DFT results

An isolated sheet of ordered WS1.5Se0.5 (+1% uniaxial strain in its plane, at right angles to a shortest lattice vector, other dimensions held) was studied in HSE06, where its calculated smallest direct gap equals 2.373 eV.

Within r²SCAN, a sheet of GeS (+1.5% biaxial strain in its plane) is found to have a calculated smallest direct gap of 2.325 eV.

CdZnS2 (space group Cm) was studied in LDA, where its calculated smallest direct gap equals 1.567 eV.

Within HSE06, an isolated sheet of ferric chloride is found to have a calculated smallest direct gap of 3.076 eV and a largest spin moment on one atom of 4.092 μB.

Within HSE06, gamma-copper(I) iodide (space group F-43m, no. 216) is found to have a calculated smallest direct gap of 2.062 eV. In experiments on it, the band gap is 3.06 eV (sphalerite, 298 K).

cadmoselite (cadmium selenide) was studied in PBE, where its calculated smallest direct gap equals 0.549 eV. Experiment gives it a band gap of 1.8 eV (0 K).

BiTaAl2O8 (space group P2, no. 3) was studied in r²SCAN, where its calculated smallest direct gap equals 2.099 eV.

Within r²SCAN, SrSnTi2O6 (space group P4/mmm) is found to have a calculated smallest direct gap of 1.930 eV.

Within AM05, ordered Sn0.125Ge0.125Si0.75 (space group R3m, no. 160) is found to have a calculated smallest direct gap of 0.230 eV.

TiSrO2Se (space group Pmm2, no. 25) (at 7.5 GPa) was studied in LDA, where its calculated smallest direct gap equals 1.049 eV.

Within PBE0, indium antimonide (space group P6_3mc, no. 186) (on the lattice of GaSb) is found to have a calculated smallest direct gap of 1.704 eV. Experiment gives unstrained InSb (F-43m) a band gap of 0.17 eV (298 K, direct).

Within PBE, Pb2SeTe (space group Pm) (+3% biaxial strain in the (010) plane, other dimensions held) is found to have a calculated smallest direct gap of 0.849 eV. As measured, unstrained PbSe0.5Te0.5 (alloy, Fm-3m) has a band gap of 0.3 eV (300 K, optical gap).

InAlN2 (space group P3m1) (at 5 GPa) was studied in TASK, where its calculated smallest direct gap equals 1.993 eV. In the lab, Al0.5In0.5N (alloy, wurtzite, P63mc) shows an optical gap of 2.56 eV (film, sputtered on sapphire, degenerate n-type 10^20-10^21 cm-3, Burstein-Moss shifted).

Within HSE06, lanthanum tantalate (space group P-4m2, no. 115) is found to have a calculated smallest direct gap of 4.089 eV.

AlLuLa2O6 (space group C2/m, no. 12) (-2.4% uniaxial strain along [010]) was studied in PBEsol, where its calculated smallest direct gap equals 3.884 eV.

Within HSE06@PBE, AlGaB2N4 (space group Cm, no. 8) (+2.4% biaxial strain in the (001) plane, other dimensions held) is found to have a calculated smallest direct gap of 5.229 eV.

Within GW (G₀W₀@PBE), Cd2SrAs2 (space group P-3m1, no. 164) is found to have a calculated smallest direct gap of 0.727 eV.

Within LDA, wurtzite GaP (space group P63mc) (+1.6% biaxial strain in the (10-10) plane, other dimensions held) is found to have a calculated smallest direct gap of 1.093 eV. Measurements on GaP (wurtzite, P63mc) find a band gap of 2.13 eV (nanostructure, 4 K).

Within PBE, BaPbTi2O6 (space group P4mm) is found to have a calculated smallest direct gap of 2.303 eV.

Within PBEsol, an isolated sheet of ordered W0.5Mo0.5Se2 is found to have a calculated smallest direct gap of 1.548 eV.

Al2ScN3 (space group P3m1, no. 156) (+2% biaxial strain in the (0001) plane, other dimensions held) was studied in PBEsol, where its calculated smallest direct gap equals 2.941 eV.

zirconium diselenide (space group P-3m1, no. 164) was studied in GFN1-xTB (tight binding) (remark: doubtful: it relaxed to a cell whose proportions differ from the given one's by over 8%), where its calculated smallest direct gap equals 0.015 eV. In experiments on it, the smallest direct gap is 1.61 eV.

Within HSE06@PBE, fluorite-type silica is found to have a calculated smallest direct gap of 3.598 eV. In the lab, SiO2 (P42/mnm) shows an optical gap of 8.75 eV (single crystal, 290 K, optical absorption threshold).

Pb2TeS (space group P-4m2) was studied in PBE0, where its calculated smallest direct gap equals 1.841 eV.

AlGa2ScO6 (space group R3, no. 146) (+3% shear strain between [0001] and [11-20]) was studied in PBE, where its calculated smallest direct gap equals 3.472 eV.

Within r²SCAN, calcite-type InBO3 (space group R-3c) is found to have a calculated smallest direct gap of 3.751 eV.

ZnCaAsF (space group P-6m2, no. 187) (at 6 GPa) was studied in PBEsol, where its calculated smallest direct gap equals 1.706 eV.

GeSiO4 (space group Cmmm) (+3% uniaxial strain along [010], other dimensions held) was studied in r2SCAN0, where its calculated smallest direct gap equals 5.990 eV.

Within PBEsol, YNbO4 (space group P-4m2) (at 12 GPa) is found to have a calculated smallest direct gap of 2.134 eV. Experiment gives YNbO4 (C2/c) at ambient pressure a band gap of 4.1 eV (powder, absorption edge and luminescence excitation).

LiBiO3 (space group R-3c) (-3% biaxial strain in the (0001) plane) was studied in SCAN, where its calculated smallest direct gap equals 1.105 eV. Experiment gives unstrained LiBiO3 (Pccn) an optical gap of 1.7 eV (diffuse reflectance).

Within GFN1-xTB (tight binding), ZrSi5N8 (space group Pm, no. 6) is found to have a calculated smallest direct gap of 1.600 eV.

ordered Mg0.5Zn0.5O (space group P4/mmm, no. 123) (-4.5% uniaxial strain along [100], other dimensions held) was studied in HSE06@PBE, where its calculated smallest direct gap equals 4.815 eV. When Mg0.5Zn0.5O (alloy, P63mc) is measured, the band gap is 4.5 eV (film).